First-principles data

RuIn3 (space group P4_2/mnm) by vdW-DF-cx => lattice constant a 6.998 angstrom, unit-cell parameter c 7.239 angstrom; vs experiment: a = 7.003, c = 7.247 Å (diffraction)
Ca12Al14O33 (space group I-4) by r2SCAN+rVV10 => lattice constant a 11.972 angstrom, unit-cell parameter c 11.876 angstrom
Cu3SbSe4 (space group I-42m) by r2SCAN+D3 => lattice constant a 5.629 angstrom, unit-cell parameter c 11.214 angstrom; vs experiment: a = 5.654, c = 11.256 Å (298 K)
wolframite InTaO4 (space group P2/c) by GGA-PBEsol => lattice constant a 4.837 angstrom, lattice parameter b 5.802 angstrom, unit-cell parameter c 5.161 angstrom, ∠(a, c) 91.27 degrees; vs experiment: a = 4.826, b = 5.775, c = 5.155 Å (wolframite, powder XRD, on the paper's own axes)
hexagonal YAlO3 by optB86b-vdW => lattice constant a 3.457 angstrom, unit-cell parameter c 11.435 angstrom; vs experiment: a = 3.68, c = 10.52 Å ((1,0)-type)
spinel CoCr2O4 (space group Fd-3m) by revTPSS => lattice constant a 8.323 angstrom; vs experiment: a = 8.329 Å
Cr2(SO4)3 (space group R-3) by DFT-LDA => lattice constant a 8.021 angstrom, unit-cell parameter c 21.743 angstrom; vs experiment: a = 8.124, c = 21.944 Å (diffraction)
C40 NbSi2 (space group P6222) by HSE06 hybrid DFT => lattice constant a 4.778 angstrom, unit-cell parameter c 6.566 angstrom; vs experiment: a = 4.796 Å (hexagonal, X-ray diffraction)
matlockite-type LaOCl by HSE06 hybrid DFT => lattice constant a 4.106 angstrom, unit-cell parameter c 6.952 angstrom; vs experiment: a = 4.119, c = 6.883 Å (PbFCl type)
δ-CsPbI3 (space group Pnma) by LAK => lattice constant a 10.679 angstrom, lattice parameter b 4.941 angstrom, unit-cell parameter c 18.074 angstrom; vs experiment: a = 10.45, b = 4.796, c = 17.76 Å (single crystal, 295 K, single-crystal X-ray diffraction, on the paper's own axes)
TbB4 (space group P4/mbm) by revPBE => lattice constant a 7.152 angstrom, unit-cell parameter c 4.054 angstrom; vs experiment: a = 7.13 Å (tetragonal)
CsHoZnTe3 (space group Cmcm) by revTPSS => lattice constant a 4.364 angstrom, lattice parameter b 17.207 angstrom, unit-cell parameter c 11.536 angstrom; vs experiment: a = 4.376, b = 16.721, c = 11.582 Å (153 K, X-ray diffraction, on the paper's own axes)
Cs2AgF4 (space group Cmce) by AM05 => lattice constant a 14.274 angstrom, lattice parameter b 6.540 angstrom, unit-cell parameter c 6.539 angstrom
Heusler Pd2HfGa by optB88-vdW => lattice constant a 6.418 angstrom
Hf2SnC MAX phase (space group P63/mmc) by HSE06+D3 => lattice constant a 3.268 angstrom, unit-cell parameter c 14.388 angstrom; vs experiment: a = 3.32, c = 14.388 Å
Cu12Sb4S13 (space group I-43m) by PBE+D3 => lattice constant a 10.205 angstrom; vs experiment: a = 10.327 Å (tetrahedrite)
InBr3 (space group C2/m) by optB86b-vdW => lattice constant a 6.755 angstrom, lattice parameter b 11.694 angstrom, unit-cell parameter c 6.696 angstrom, ∠(a, c) 109.17 degrees; vs experiment: a = 6.646, b = 11.641, c = 6.633 Å (diffraction, on the paper's own axes)
CsCl-type TmCd by r2SCAN+rVV10 => lattice constant a 3.647 angstrom; vs experiment: a = 3.663 Å (CsCl type, 298 K)
orthopyroxene-type MnGeO3 by PBE0 => lattice constant a 5.489 angstrom, lattice parameter b 19.312 angstrom, unit-cell parameter c 9.323 angstrom; vs experiment: a = 5.437, b = 19.245, c = 9.228 Å (diffraction, on the paper's own axes)
SmNbO4 (space group C2/c) by GGA-PBEsol => lattice constant a 7.106 angstrom, lattice parameter b 11.118 angstrom, unit-cell parameter c 5.106 angstrom, ∠(a, c) 130.97 degrees; vs experiment: b = 11.18 Å (powder XRD, on the paper's own axes)
HgCl (space group I4/mmm) by r2SCAN0 => lattice constant a 4.544 angstrom, unit-cell parameter c 11.009 angstrom; vs experiment: a = 4.46, c = 10.91 Å (HgCl type)
orthorhombic Co2Si by rVV10 => lattice constant a 4.904 angstrom, lattice parameter b 3.728 angstrom, unit-cell parameter c 7.071 angstrom; vs experiment: a = 4.918, b = 3.738, c = 7.109 Å (diffraction, on the paper's own axes)
wurtzite-derived ZnSiN2 by PBE0 => lattice constant a 5.238 angstrom, lattice parameter b 6.262 angstrom, unit-cell parameter c 5.018 angstrom; vs experiment: a = 5.246, b = 6.28, c = 5.022 Å (powder XRD, on the paper's own axes)
Co2TiGa (space group Fm-3m) by r2SCAN+rVV10 => lattice constant a 5.799 angstrom; vs experiment: a = 5.85 Å (Heusler)